yttrium iridium rhodium boride (Y2Ir4RhB4) in Fmmm, No. 69, nickel at the iridium position (site 1 of 2), 1 of 12 replaced; HSE06 hybrid DFT; substitution energy 1.33 eV
Sr6Y3CdAg5 intermetallic in C2/m, No. 12, distant dopant pair; HSE06 hybrid DFT (remark: doubtful: it includes the strain energy of another functional's geometry); interaction energy of the pair (negative for attraction) -0.015 eV
La2Ir2Cu in Immm, (100) surface, 4.3 Å film; r2SCAN meta-GGA (remark: doubtful); density of states within about 0.2 eV of the Fermi level 0.632 states/eV per atom
Pd6AgAlGa in Fmm2; MACE-MPA-0 (machine-learned potential); bulk modulus 139 GPa
GdCu intermetallic, (110)-cut slab, about 12 Å thick, with magnesium in place of the outermost copper; HSE06 hybrid DFT; calculated band gap 0.00 eV
TiTa2NbC4 in I-4m2, (100) surface, 6.6 Å film; r2SCAN meta-GGA; work function 3.36 eV
scandium indium nitride (Sc5In3N8) in Fmm2, No. 42, neutral vacancy on the scandium sublattice (site 4 of 4), 32 atoms per supercell, pure elements as reference; PET-OMat-S (machine-learned potential); formation energy 8.59 eV
Zr2VSi2 in P4/mbm, (100) surface, 6.6 Å film; SOGGA; density of states within about 0.2 eV of the Fermi level 0.725 states/eV per atom; spin polarisation near the Fermi level -10.69 %; largest spin moment on one atom 1.834 μB
hafnium titanium carbide (HfTi4C5) in I4/m, No. 87; r2SCAN meta-GGA; density of states within about 0.2 eV of the Fermi level 0.127 states/eV per atom
Mg3Cd4S4Se3 in P1, No. 1, phosphorus at the sulfur position (next to 1 Cd and 3 Mg), 1 of 8 replaced; evGW0@r²SCAN; calculated widest gap near the Fermi level 1.285 eV; calculated gap between filled and empty levels 1.142 eV
rubidium indium molybdate in P-3m1, No. 164, sulfur at the oxygen position (1-fold site), 1 of 24 replaced; r2SCAN meta-GGA; substitution energy 2.03 eV
zirconium chromium silicide (Zr2Cr3Si) in P6_3/mmc, No. 194, manganese at the chromium position, 1 of 18 replaced; MACE-MPA-0 (machine-learned potential); substitution energy -0.47 eV
W8Ru in I4/mmm, (110) surface, 13.3 Å film; r²SCAN+SOC; work function 5.07 eV
MnFePt2Ni8 intermetallic in C2/m, No. 12; PET-OMat-S (machine-learned potential); formation energy -0.12 eV/atom
Au3Cu2 in C2/m; EAM (force field); volume 14.5 Å³/atom
Ga4Al4As7Sb in Cm, No. 8, neutral vacancy on the aluminum sublattice (site 1 of 4), 32 atoms per supercell, pure elements as reference; GAM (remark: doubtful); formation energy 2.07 eV
strontium hafnium platinum oxide (Sr2HfPtO6) in C2/m, No. 12, bismuth at the hafnium position, 1 of 4 replaced; GGA-PBEsol; net spin moment of the cell 0.987 μB; largest spin moment on one atom 0.090 μB
barium silver bismuth telluride (BaAgBiTe3) in P2_1/m, No. 11, (010)-oriented surface, film thickness 6.8 Å; HISS; calculated smallest direct gap 1.531 eV
Mg2Cu in Fddd, (010) surface, 8.9 Å film; GGA-PBEsol; density of states within about 0.2 eV of the Fermi level 0.406 states/eV per atom
titanium rhodium boride (Ti2Rh6B) in Fm-3m, No. 225; HSE06 hybrid DFT; density of states within about 0.4 eV of the Fermi level 0.421 states/eV per atom
Ba2AuCu in Amm2, (010) surface, 11.3 Å film; AM05 (remark: doubtful); density of states within about 0.2 eV of the Fermi level 0.750 states/eV per atom
MgAl2Se2S2 in C2, No. 5; GGA-PBEsol; mean electronic relative permittivity 5.222; long-wavelength refractive index (mean over directions) 2.285
Ag2GeSSe2 in Cmc2_1, No. 36, (100)-oriented surface, film thickness 12.1 Å; r2SCAN meta-GGA; electron affinity 4.52 eV
RbZn2BO3Br2 in R32, No. 155, neutral antisite zinc on the bromine sublattice, 36-atom supercell; r²SCAN0; calculated widest gap near the Fermi level 2.788 eV; calculated gap between filled and empty levels 2.488 eV; net spin moment of the cell 1 μB; largest spin moment on one atom 0.150 μB; vs measured: undoped RbZn2BO3Br2 (R32): optical gap = 5.79 eV (UV absorption edge)